Calculated properties

## Hf2 Mn1 Rh1, film, in (110) orientation,, thickness ≈ 9 Å, Fe substituted for the outermost Mn
HSE06 results
computed electronic band gap: 0.00 eV

## Nb2 Ru1, film, in (001) orientation,, thickness ≈ 10 Å, V substituted for the outermost Nb
PBEsol results
DOS within ~0.2 eV of E_F: 1.169 states/eV per atom
spin polarization P close to the Fermi level: 24.53 %
maximum atom-resolved spin moment: 1.833 μB

## V2MoAu (P4/mmm), neutral V-on-Mo antisite, 32-atom cell
r2SCAN results
DOS within ~0.4 eV of E_F: 1.048 states/eV per atom

## C4 Nb2 Si1 Ti1 (P3m1, #156), neutral carbon vacancy (V(C)) (next to 4 Nb), 32-atom supercell
r2SCAN results
DOS within ~0.4 eV of E_F: 0.315 states/eV per atom

## Br4 I2 Pd1 Rb2 (I4/mmm, #139), neutral rubidium vacancy (V(Rb)), 36-atom cell, μ_i = μ_i(pure element)
SevenNet-l3i5 (machine-learned potential) results
E_form: 3.28 eV

## Hf1 Pt1 Te6 Zr1 (P3m1, #156), neutral tellurium vacancy (V(Te)) (site 3 of 6), 36-atom cell, μ_i = μ_i(pure element)
optB86b-vdW results
remark: doubtful: it includes the strain energy of another functional's geometry
E_form: 3.42 eV

## wurtz-stannite Ag2CdSiS4, substitutional palladium impurity at the cadmium site (Pd(Cd)), 1-in-4 replacement
HSE06 results
computed largest spacing between adjacent energy levels near the Fermi level: 1.181 eV
computed electronic gap between occupied and empty levels: 0.879 eV
experiment: undoped Ag2CdSiS4 (Pmn21): band gap = 2.56 eV (powder, diffuse reflectance)

## Sc3PdO (Cmcm), N substituting for O, 1 in 6
GAM results
remark: doubtful: it includes the strain energy of another functional's geometry
substitutional energy: 2.56 eV

## Mn4Al3, (001) film, about 10 Å thick ({100} on the underlying cubic axes), with Cd for the outermost Al
PBEsol results
net spin moment: 0.12 μB/atom

## monoclinic tungsten diphosphide
MS1 results
DOS within ~0.4 eV of E_F: 0.303 states/eV per atom

## RbCaCl3 (R3c), neutral Rb interstitial, 30-atom cell, from the pure elements
r2SCAN results
E_form: 2.00 eV

## Pd13 Rh2(0 1 0) surface (P-1, #2), 11.6 Å thick
HISS results
net spin moment: 0.62 μB/atom

## C3 Nb2 Ti1 (C2/m, #12)
PBEsol results
frequency of the lowest Γ-point optical mode (negative values denote imaginary frequencies): 168.2 1/cm

## Ge4 Si5 Sn3 (P1, #1), neutral silicon vacancy (V(Si)) (next to 2 Ge, 1 Si and 1 Sn), 24-atom cell, μ_i = μ_i(pure element)
PET-OMAD-S (machine-learned potential) results
E_form: 1.66 eV

## RbK5P2 (P3m1), (11-20) surface, 11.3 Å film
vdW-DF-cx results
electron affinity χ: 1.16 eV

## Se1 Sr3 Te2 (C2/m, #12)
r2SCAN results
a: 8.051 Å
cell parameter along the b axis: 13.96 Å
lattice parameter c: 4.630 Å

## As2 Ga1 Pd7(1 0 0) surface (I4/mmm, #139), 7.9 Å thick
HSE06 results
DOS within ~0.2 eV of E_F: 0.270 states/eV per atom

## Cs4 Fe1 O3 (P-1, #2)
r2SCAN+rVV10 results
maximum atom-resolved spin moment: 3.265 μB

## Al3 As3 Ga3 P1 Sb2(0 1 0) surface (Cm, #8), 12.3 Å thick
PBEsol results
valence band maximum below the vacuum level: 4.95 eV

## Cr6 P4 Ti1 (P-6m2, #187), neutral hydrogen interstitial (H(i)), 33-atom supercell
PBEsol results
maximum host-atom displacement: 0.041 Å

## Mg2Sc3Pd4, (0001) film, about 9 Å thick (on the ordered crystal's own axes), with Hf for the outermost Sc
HSE06 results
computed electronic band gap: 0.00 eV

## Li1 Rh1 Sn1 Zr1 (F-43m, #216), neutral tin vacancy (V(Sn)), 32-atom cell, μ_i = μ_i(pure element)
HSE06 results
remark: doubtful: it includes the strain energy of another functional's geometry
E_form: 5.33 eV

## double perovskite Sr2YSbO6(0 1 0) surface, 5.9 Å thick
HSE06 results
computed electronic band gap: 3.78 eV

## Ag1 Mg6 Pt5 (P2/m, #10)
PET-OMAD-S (machine-learned potential) results
bulk modulus: 116 GPa

## Mn4FeNi5 (P2/m)
PBEsol results
mass density: 8.997 g/cm3
avg. NN distance r_NN: 2.415 Å
a: 4.250 Å
cell parameter along the b axis: 2.453 Å
lattice parameter c: 10.18 Å
interaxial angle β in the conventional cell: 98.08 deg

## CoFe (Pm-3m), (110) surface, 7.9 Å film
PBEsol results
net spin moment: 2.21 μB/atom

## Ag2 Al1 Y4 Zn1 (R-3m, #166)
HISS results
DOS within ~0.2 eV of E_F: 0.484 states/eV per atom

## Sr2TiCrO6 (Fm-3m), neutral O vacancy, 40-atom cell, from the pure elements
r2SCAN results
remark: doubtful: it includes the strain energy of another functional's geometry
E_form: 2.72 eV

## Co1 Mg1 O3 (R-3, #148)
AK13 results
computed largest spacing between adjacent energy levels near the Fermi level: 1.056 eV
computed electronic gap between occupied and empty levels: 0.025 eV

## Hf3 S2 Se6 Zr1 (Pm, #6)
PET-MAD-S 1.6+D3(BJ) (machine-learned potential) results
G_H: 22.08 GPa
Young's modulus (Voigt–Reuss–Hill average): 54.35 GPa
Poisson's ratio from the Hill-averaged bulk and shear moduli: 0.231

## Ba2N2At (C2/c), (010) surface, 6.6 Å film
HSE06 results
DOS within ~0.2 eV of E_F: 0.228 states/eV per atom

## Ga1 Ge1 Pt1(1 1 0) surface (F-43m, #216), 10.5 Å thick
HSE06 results
computed electronic band gap: 0.00 eV